DFT results

| Compound | Symmetry | System | Method | Remark | Result | expt. |
|---|---|---|---|---|---|---|
| CuGa₂Te₄ | - | slab model of the (101) surface, approximately 10 Å thick, indexed in the ordered unit cell, with S on the outermost Te sites | HSE06 | - | calculated Eg 0.0 eV | - |
| orthorhombic CuPd₃Zn | Cmcm, No. 63 | (110) facet, slab thickness = 7.9 Å | HSE12s | doubtful: it includes the strain energy of another functional's geometry | surface energy per unit area 1.4 J m⁻² | - |
| tetragonal AuPt₂ | I4/mmm, No. 139 | - | HSE06 | - | calculated Eg 0.0 eV | - |
| BaRhIrSn2 | I-4m2 | (100) surface, 4.4 Å film | LDA | - | calculated Eg 0.0 eV | - |
| tetragonal Co₂Pt | I4/mmm, No. 139 | - | HSE06 | doubtful: it includes the strain energy of another functional's geometry | formation energy from the elements -0.2 eV/atom | - |
| orthorhombic As₃Ni₄Y₂Zn | C222, No. 21 | substitutional Au on the Ni site (site 2 of 3), site fraction 1/12 | HSE06 | - | average DOS within approximately ±0.4 eV of the Fermi level 0.332 states/eV per atom | - |
| B2 RuV | Pm-3m, No. 221 | substitutional In on the vanadium site, doped with 6.25% indium | r²SCAN | - | lattice constant a 3.001 Å; mean distance between the dopant and its 8 nearest neighbours 2.697 Å; change in average atomic volume 1.560 % | - |
| monoclinic ordered Ga₀.₆Al₀.₄As₀.₅P₀.₃Sb₀.₂ | C2, No. 5 | - | LDA | doubtful: it includes the strain energy of another functional's geometry | mixing energy relative to Ga₃Al₂P₄Sb and Ga₃Al₂As₄Sb in the Imm2 structure 3.298 meV/atom | - |
| triclinic In₃S₄ | P-1, No. 2 | - | r²SCAN+D3(BJ) | - | average DOS within approximately ±0.4 eV of the Fermi level 0.184 states/eV per atom | - |
| NbNi4 | Imma | - | PBEsol | - | average DOS within approximately ±0.2 eV of the Fermi level 0.535 states/eV per atom; GH 77.15 GPa; Young's modulus (Voigt–Reuss–Hill average) 208.3 GPa; Voigt-Reuss-Hill Poisson ratio ν_VRH 0.350; polycrystalline longitudinal sound velocity 5.984 km/s; polycrystalline transverse sound velocity 2.875 km/s | - |
| tetragonal Al₂GaN₃ | I-4m2, No. 119 | - | AM05 | - | calculated Eg^dir 3.346 eV | Al2GaN3 (alloy, P63mc): band gap = 4.87 eV (film, optical transmittance and reflectance) |
| tetragonal CoGe₂IrLa | I-4m2, No. 119 | - | PET-OMat-S (machine-learned potential) | - | average volume per atom 18 Å^3/atom | - |
| RbBrF6 | R-3m | (11-20) surface, 3.9 Å film | HSE06 | - | surface energy per unit area 0.1 J m⁻² | - |
| orthorhombic OS₂Sb₂ | Cmc2₁, No. 36 | (100) facet, slab thickness = 7.7 Å | HISS+SOC | doubtful: the cells may differ in a second way, such as a distortion that only some of them made, so their differences needn't come from the stated change | conduction band minimum below the vacuum level 3.8 eV | - |
| monoclinic O₄RhTa | P2/c, No. 13 | (001) facet, slab thickness = 5.1 Å | HSE06 | - | surface energy per unit area 1.5 J m⁻² | - |
| rhombohedral Pd₄Ti₃ | R-3, No. 148 | substitutional Cu on the Pd site (8-fold site), site fraction 1/16 | BLYP | - | average DOS within approximately ±0.4 eV of the Fermi level 1.139 states/eV per atom | - |
| tetragonal Co₂GaZr₅ | I4/mcm, No. 140 | substitutional Li on the Ga site, site fraction 1/4 | PBEsol | - | substitution energy 2.2 eV | - |
| rhombohedral Al₆La₂PtSi₄ | R-3m, No. 166 | - | PET-OMat-S (machine-learned potential) | without LO-TO splitting | highest optical phonon frequency at Γ 365 cm⁻¹ | - |
| MgAu4Zn2Al | R-3m | Ge substituting for Al, 1 in 4 | r²SCAN | - | lattice constant a 4.520 Å; lattice parameter c 22.13 Å; mean distance between the dopant and its 8 nearest neighbours 2.819 Å; change in average atomic volume 1.050 % | - |
| Ti6PdBi | Pm-3 | Sb substituting for Bi, 1 in 4 | HSE06 | - | average DOS within approximately ±0.4 eV of the Fermi level 0.674 states/eV per atom | - |
| hexagonal BiS₉SbSi₃ | P6₃, No. 173 | - | PET-MAD-S 1.6 (machine-learned potential) | - | average volume per atom 27 Å^3/atom | - |
| Mn5Si3-type Zr5Si3 | P63/mcm | Pt substituting for Si, 1 in 12 | HSE12s | - | average DOS within approximately ±0.4 eV of the Fermi level 0.483 states/eV per atom | - |
| monoclinic Cd₂S₃Zn | Cm, No. 8 | substitutional P on the S site (site 5 of 6), site fraction 1/18 | r²SCAN | - | net spin magnetisation per cell 0.997 μ_B; highest spin magnetic moment among all atomic sites 0.291 μ_B | - |
| monoclinic AlO₄W | P2₁/c, No. 14 | - | r²SCAN | - | lattice constant a 5.387 Å; unit-cell parameter b 4.518 Å; lattice parameter c 5.487 Å; mass density 7.524 g/cm³; avg. NN distance rNN 1.908 Å; angle β between the conventional lattice vectors a and c 114.7 deg | AlO4W (C2/m): density = 7.69 g/cm³ (single crystal) |